We ran DFT-PBEsol on L10 PtNi (space group P4/mmm) (at 16 GPa) and found that its lattice constant a is 2.640 Å, its lattice constant c is 3.464 Å, its density is 17.45 g/cm³, its mean distance to the nearest neighbour is 2.547 Å, its shortest distance from Ni to its first shell of neighbours is 2.547 Å and its longest distance from Ni to its first shell of neighbours is 2.640 Å. We ran DFT-PBE on AgBiS2 (space group R-3m, rhombohedral) and found that its lattice constant a is 4.047 Å, its lattice constant c is 19.08 Å, its density is 7.011 g/cm³ and its mean distance to the nearest neighbour is 2.811 Å. As measured, it has a = 4.07, c = 19.06 Å (β, matildite). As measured, AgBiS2 (matildite, P-3m1) has a density of 6.99 g/cm³ (calculated from cell, X-ray). We ran DFT-r2SCAN on ordered Sn0.25Si0.25Ge0.5 (space group Pm, monoclinic) (under biaxial strain of -0.75% in the (100) plane) and found that its lattice constant a is 7.178 Å, its lattice constant b is 4.091 Å, its lattice constant c is 10.04 Å, its density is 4.937 g/cm³, its mean distance to the nearest neighbour is 2.449 Å and its shortest distance from Sn to its first shell of neighbours is 2.564 Å. When LaB2O4Cl (space group P-1, triclinic) (8 GPa) is calculated with DFT-PBEsol, the lattice constant a is 4.156 Å, the lattice constant b is 6.461 Å, the lattice constant c is 7.663 Å, the density is 4.456 g/cm³, the mean distance to the nearest neighbour is 1.637 Å and the shortest distance from La to its first shell of neighbours is 2.358 Å. In experiments on LaB2O4Cl (P-1), a = 4.235, b = 6.622, c = 8.193 Å (diffraction, on the paper's own axes). We ran DFT-PBE on TaSbO5 (space group I4mm, tetragonal) (10 GPa) and found that its lattice constant a is 5.298 Å, its lattice constant c is 8.701 Å, its density is 5.203 g/cm³, its mean distance to the nearest neighbour is 1.872 Å, its shortest distance from Ta to its first shell of neighbours is 1.815 Å and its longest distance from Ta to its first shell of neighbours is 1.907 Å. We ran DFT-PBE on Al7PAs6 (space group Imm2, orthorhombic) and found that its lattice constant a is 4.035 Å, its lattice constant b is 28.23 Å, its lattice constant c is 5.698 Å, its density is 3.425 g/cm³, its mean distance to the nearest neighbour is 2.456 Å and its shortest distance from As to its first shell of neighbours is 2.474 Å. When Ni3S2 (space group R32, rhombohedral) (under biaxial strain of +3% in the (0001) plane) is calculated with DFT-PBE, the lattice constant a is 5.895 Å, the lattice constant c is 7.006 Å, the density is 5.676 g/cm³, the mean distance to the nearest neighbour is 2.281 Å, the shortest distance from Ni to its first shell of neighbours is 2.281 Å and the longest distance from Ni to its first shell of neighbours is 2.593 Å. Experimentally, unstrained Ni3S2 (hazelwoodite, R32) has a density of 5.91 g/cm³ (from unit cell). Experimentally, unstrained Ni3S2 (heazelwoodite, rhombohedral, R32) has a = 5.746, c = 7.134 Å. When InGa3Al2N6 (space group Cm, monoclinic) (under biaxial strain of +2% in the (001) plane) is calculated with DFT-r2SCAN, the lattice constant a is 17.14 Å, the lattice constant b is 3.272 Å, the lattice constant c is 5.151 Å, the density is 5.311 g/cm³, the mean distance to the nearest neighbour is 1.941 Å and the shortest distance from Ga to its first shell of neighbours is 1.922 Å. When betaII-Li3VO4 (+0.8% [010] uniaxial strain) is calculated with DFT-PBE, the lattice constant a is 6.333 Å, the lattice constant b is 5.517 Å, the lattice constant c is 4.992 Å, the density is 2.585 g/cm³, the mean distance to the nearest neighbour is 1.822 Å and the shortest distance from V to its first shell of neighbours is 1.725 Å. In experiments on Li3VO4 (Pmn21), a = 6.336, b = 5.456, c = 4.96 Å (powder X-ray diffraction, on the paper's own axes). We ran DFT-PBE on ordered InAs0.25P0.75 (space group P1, triclinic) (Cm ordering, 42% unlike pairs) and found that its lattice constant a is 4.242 Å, its lattice constant b is 7.350 Å, its lattice constant c is 8.156 Å, its density is 4.795 g/cm³ and its mean distance to the nearest neighbour is 2.590 Å. We ran DFT-PBE on Mn5FeSn2 (space group Amm2, orthorhombic) (under biaxial strain of -1.2% in the (010) plane) and found that its lattice constant a is 4.249 Å, its lattice constant b is 5.505 Å, its lattice constant c is 9.303 Å, its density is 8.667 g/cm³, its mean distance to the nearest neighbour is 2.512 Å and its shortest distance from Fe to its first shell of neighbours is 2.440 Å. We ran DFT-PBEsol on Ga2O3 (space group R-3, rhombohedral) (-2.4% [0001] uniaxial strain) and found that its lattice constant a is 5.056 Å, its lattice constant c is 13.57 Å, its density is 6.217 g/cm³, its mean distance to the nearest neighbour is 1.911 Å, its shortest distance from O to its first shell of neighbours is 1.893 Å and its longest distance from O to its first shell of neighbours is 2.172 Å. Experimentally, unstrained Ga2O3 (corundum, R-3c) has a density of 6.44 g/cm³ (calculated from unit cell). When Ti2P2As3I3 (space group Cm) is calculated with PBE+D3(BJ), the lattice constant a is 6.901 Å, the lattice constant b is 11.10 Å, the lattice constant c is 6.642 Å, the density is 5.215 g/cm³, the mean distance to the nearest neighbour is 2.443 Å and the β of the conventional cell is 107.3 °. We ran DFT-PBE on Ta2WN3 (space group P-6) (-1.5% uniaxial strain along [0001]) and found that its lattice constant a is 5.220 Å, its lattice constant c is 2.874 Å, its density is 14.39 g/cm³, its mean distance to the nearest neighbour is 2.082 Å, its shortest distance from N to its first shell of neighbours is 2.044 Å and its longest distance from N to its first shell of neighbours is 2.165 Å. When WMoSe2Te2 (space group P3m1) (at 1 GPa) is calculated with PBE+D3(BJ), the lattice constant a is 3.373 Å, the lattice constant c is 13.06 Å, the density is 8.938 g/cm³, the mean distance to the nearest neighbour is 2.596 Å, the shortest distance from Mo to its first shell of neighbours is 2.534 Å and the longest distance from Mo to its first shell of neighbours is 2.707 Å. We ran DFT-r2SCAN on PbTeO3 (space group P21/m, monoclinic) (-2% [010] uniaxial strain) and found that its lattice constant a is 4.455 Å, its lattice constant b is 5.537 Å, its lattice constant c is 7.135 Å, its density is 7.239 g/cm³, its mean distance to the nearest neighbour is 1.999 Å and its shortest distance from Pb to its first shell of neighbours is 2.483 Å. When unstrained PbTeO3 (matthiasweilite, triclinic, P-1) is measured, the density is 7.314 g/cm³ (X-ray density). We ran PBE+U on Cs2Ni3PbF12 (space group R-3m, rhombohedral) and found that its lattice constant a is 7.465 Å and its lattice constant c is 19.22 Å. When AgAlOSe (space group Pmm2, orthorhombic) (0.5 GPa) is calculated with PBE+D3(BJ), the lattice constant a is 2.899 Å, the lattice constant b is 5.164 Å, the lattice constant c is 6.218 Å, the density is 4.100 g/cm³, the mean distance to the nearest neighbour is 2.163 Å and the shortest distance from Ag to its first shell of neighbours is 2.612 Å. When AuIn2Sn2 (space group C2/c, monoclinic) (+1.2% [001] uniaxial strain) is calculated with DFT-PBE, the lattice constant a is 6.704 Å, the lattice constant b is 11.79 Å, the lattice constant c is 6.612 Å, the density is 8.448 g/cm³, the mean distance to the nearest neighbour is 2.893 Å and the shortest distance from Sn to its first shell of neighbours is 2.871 Å. We ran PBE+U on Rb2MnO3 (space group Cmce, orthorhombic) and found that its lattice constant a is 5.999 Å, its lattice constant b is 12.01 Å and its lattice constant c is 13.49 Å. We ran DFT-PBE on LaY3Ni2Si6 (space group P6/mmm, hexagonal) and found that its lattice constant a is 7.996 Å and its lattice constant c is 4.152 Å. When B2NP (space group C2/m) (at 0.5 GPa) is calculated with PBE+D3(BJ), the lattice constant a is 14.10 Å, the lattice constant b is 2.819 Å, the lattice constant c is 5.031 Å, the density is 2.344 g/cm³, the mean distance to the nearest neighbour is 1.557 Å and the shortest distance from N to its first shell of neighbours is 1.453 Å. We ran DFT-PBE on ScPb2TaO6 (space group Amm2) (+3% biaxial strain in the (100) plane) and found that its lattice constant a is 8.021 Å, its lattice constant b is 6.025 Å, its lattice constant c is 6.129 Å, its density is 8.257 g/cm³, its mean distance to the nearest neighbour is 2.052 Å and its shortest distance from Sc to its first shell of neighbours is 2.053 Å. When CdZn5S6 (space group R3m, rhombohedral) (+2% [0001] uniaxial strain) is calculated with DFT-PBEsol, the lattice constant a is 3.813 Å, the lattice constant c is 57.98 Å, the density is 4.310 g/cm³, the mean distance to the nearest neighbour is 2.348 Å, the shortest distance from Cd to its first shell of neighbours is 2.477 Å and the longest distance from Cd to its first shell of neighbours is 2.530 Å. We ran DFT-PBE on α-Ti (space group P63/mmc, hexagonal) (+0.5% [1-100] uniaxial strain) and found that its lattice constant a is 2.948 Å, its lattice constant c is 4.647 Å, its density is 4.561 g/cm³, its mean distance to the nearest neighbour is 2.875 Å, its shortest distance from Ti to its first shell of neighbours is 2.875 Å and its longest distance from Ti to its first shell of neighbours is 2.948 Å. In experiments on unstrained Ti (alpha, hcp, P63/mmc), a = 2.951 Å (powder, XRD). In experiments on unstrained Ti (hex, P63/mmc), the density is 4.51 g/cm³. We ran DFT-r2SCAN on cubic perovskite BaNbO3 and found that its lattice constant a is 4.099 Å, its density is 6.707 g/cm³ and its mean distance to the nearest neighbour is 2.219 Å. As measured, BaNbO3 (Pm-3m) has a = 4.039 Å (diffraction). When ZrGeSi2O8 (space group C2) (-3% biaxial strain in the (100) plane) is calculated with DFT-PBEsol, the lattice constant a is 7.400 Å, the lattice constant b is 7.174 Å, the lattice constant c is 7.157 Å, the density is 3.043 g/cm³, the mean distance to the nearest neighbour is 1.674 Å and the shortest distance from Zr to its first shell of neighbours is 1.940 Å. We ran DFT (LDA) on ZrWO5 (space group I4mm, tetragonal) and found that its lattice constant a is 5.272 Å, its lattice constant c is 9.694 Å, its density is 4.377 g/cm³, its mean distance to the nearest neighbour is 1.864 Å, its shortest distance from Zr to its first shell of neighbours is 2.001 Å and its longest distance from Zr to its first shell of neighbours is 2.012 Å. When SrPbTi2O6 (space group Imm2) (+1.5% uniaxial strain along [001]) is calculated with DFT-PBE, the lattice constant a is 5.651 Å, the lattice constant b is 7.792 Å, the lattice constant c is 5.806 Å, the density is 6.321 g/cm³, the mean distance to the nearest neighbour is 2.006 Å and the shortest distance from Pb to its first shell of neighbours is 2.496 Å. We ran PBE+U on Cs2RbCo3F9 (space group P63/mmc, hexagonal) and found that its lattice constant a is 6.134 Å and its lattice constant c is 14.79 Å. When Ba2Hf2O5S (space group I4/mmm) is calculated with DFT-PBE, the lattice constant a is 5.954 Å, the lattice constant c is 9.267 Å, the density is 7.518 g/cm³, the mean distance to the nearest neighbour is 2.327 Å, the shortest distance from O to its first shell of neighbours is 2.113 Å and the longest distance from O to its first shell of neighbours is 2.132 Å. We ran DFT-PBE on cubic ZrO2 (space group Fm-3m) and found that its lattice constant a is 5.113 Å, its density is 6.122 g/cm³ and its mean distance to the nearest neighbour is 2.214 Å. As measured, ZrO2 (Fm-3m) has a = 5.08 Å (fluorite) and a density of 5.9 g/cm³ (cubic, stabilised with CaO).